Computed values

In experiments on unstrained SiO2 (P42/mnm), the optical gap is 8.75 eV (single crystal, 290 K, optical absorption threshold).
Q: What does evGW0@r2SCAN give for SiO2 (space group C2) (-0.8% biaxial strain in the (010) plane)?
A: The theoretical min. direct gap is 9.224 eV.

Measurements on ZnO (P63mc) find a band gap of 3.2 eV (300 K).
Q: What does hybrid DFT (HSE06) give for ZnO (space group P3m1, #156)?
A: The theoretical band gap is 2.44 eV.

Task: estimate the r2SCANh result for TaAu3Se2Te2 (space group Cmm2, #35).
Answer: theoretical min. direct gap 1.998 eV

Q: What does DFT (r2SCAN) give for Mn (space group R-3m, #166) (at 10 GPa)?
A: The volumetric strain is -2.982 %.

Task: estimate the PET-MAD-S 1.6 (machine-learned potential) result for MgScBa (space group Imma, #74) (remark: without LO-TO splitting).
Answer: highest optical phonon frequency at Γ 195 cm-1

Task: estimate the DFT (PBEsol) result for Mn2V (space group C2/m, #12).
Answer: vL (polycrystal) 7.380 km s⁻¹, shear sound speed (polycrystalline) 3.965 km s⁻¹ and Debye temperature (elastic) 591.2 K

Q: What does hybrid DFT (HSE06) give for Pd2Au (space group Immm)?
A: The D(E) averaged from about 0.2 eV below to about 0.2 eV above EF is 0.904 states/eV per atom and the mean Fermi speed is 3.722 10⁵ m/s.

Q: What does SOGGA give for BiSnIn (space group F-43m, #216)?
A: The V/N is 32.1 A^3/atom.

Q: What does DFT (PBEsol) give for GePb2C2Sn (space group P3m1, #156)?
A: The heat of formation is 0.98 eV atom⁻¹.

Q: What does PET-OMAD-S (machine-learned potential) give for SnPd3Mg2 (space group P-3m1, #164)?
A: The heat of formation is -0.71 eV atom⁻¹.

Task: estimate the r2SCANh result for GaPSSe3 (space group P1, #1) (on the lattice of AlPSSe3).
Answer: theoretical min. direct gap 2.930 eV

Q: What does DFT (r2SCAN) give for Ag2AlBS4 (space group I-4)?
A: The conduction-band effective mass is 0.25 m_0.

Q: What does hybrid DFT (HSE06) give for MgTi2C (space group R3m) (remark: doubtful: it includes the strain energy of another functional's geometry)?
A: The heat of formation is -0.57 eV atom⁻¹.

Q: What does DFT (r2SCAN) give for MgPb2SSe2 (space group Imm2, #44)?
A: The conduction-band effective mass is 0.24 m_0.

Task: estimate the PET-OMat-S (machine-learned potential) result for NiMn3 (space group Pm-3m, #221).
Answer: bulk modulus 160 GPa

Task: estimate the DFT (PBEsol) result for Ga2Li2ScCa (space group P-3m1, #164) (+4.5% biaxial strain in the (0001) plane).
Answer: V/N 21.5 A^3/atom

Task: estimate the TASK result for MgP (space group P-62m, #189).
Answer: D(E) averaged from about 0.4 eV below to about 0.4 eV above EF 0.165 states/eV per atom

Q: What does GFN1-xTB (tight binding) give for GeSi4 (space group I-4m2, #119)?
A: The lowest Γ-point phonon frequency excluding acoustic modes (imaginary reported as negative) is 74.08 cm-1.

Q: What does HISS give for Ni3Co (space group R-3m, #166) (+0.8% biaxial strain in the (0001) plane)?
A: The V/N is 12.6 A^3/atom.

Task: estimate the EV93 result for MgCaSe2 (space group R-3m, #166).
Answer: conduction-band effective mass 0.46 m_0

Task: estimate the hybrid DFT (HSE06) result for Hg2Y (space group P6/mmm, #191).
Answer: theoretical band gap 0.00 eV

Task: estimate the MACE-MPA-0 (machine-learned potential) result for InEr3O (space group Pm-3m, #221).
Answer: V/N 21.8 A^3/atom

Q: What does HSE03 give for AlHf2Si2 (space group Immm, #71) (+0.8% biaxial strain in the (010) plane)?
A: The theoretical band gap is 0.00 eV.

Task: estimate the TM result for GaScN2 (space group P1, #1).
Answer: heat of formation -1.01 eV atom⁻¹

Task: estimate the DFT (r2SCAN) result for In2ZnGeN4 (space group I-42m, #121).
Answer: lowest Γ-point phonon frequency excluding acoustic modes (imaginary reported as negative) 140.7 cm-1, orientation-averaged phonon thermal conductivity at room temperature 38.88 W/(m K), phonon thermal conductivity κph in the plane normal to c at room temperature 38.59 W/(m K) and κl,avg (300 K, no isotope scattering) 40.20 W/(m K)

Q: What does WC give for Co2SrGeP (space group I4mm, #107) (remark: doubtful: it includes the strain energy of another functional's geometry)?
A: The heat of formation is -0.68 eV atom⁻¹.

Q: What does hybrid DFT (HSE06) give for Sm2SbO2 (space group I4/mmm, #139)?
A: The magnetic moment per atom is 2.01 μB per atom.

Q: What does DFT (PBEsol) give for InZn3Ba (space group I4mm, #107)?
A: The lowest Γ-point phonon frequency excluding acoustic modes (imaginary reported as negative) is 36.80 cm-1.

Task: estimate the PET-MAD-S 1.6 (machine-learned potential) result for WTaGeSi3 (space group P4mm, #99) (+1.6% biaxial strain in the (100) plane) (remark: without LO-TO splitting).
Answer: highest optical phonon frequency at Γ 347 cm-1

Q: What does LAK give for Ni7Ru (space group Fm-3m, #225)?
A: The D(E) averaged from about 0.2 eV below to about 0.2 eV above EF is 0.767 states/eV per atom, the spin polarization P close to the Fermi level is -63.29 % and the maximum local spin moment is 1.737 Bohr magnetons.

Task: estimate the optB88-vdW result for Mn2LuO6 (space group P-31m, #162).
Answer: magnetic moment per atom 0.56 μB per atom

Task: estimate the r2SCAN+rVV10+SOC result for Zn3Mg2S4Te (space group R3m, #160) (-0.75% biaxial strain in the (0001) plane).
Answer: V/N 22.1 A^3/atom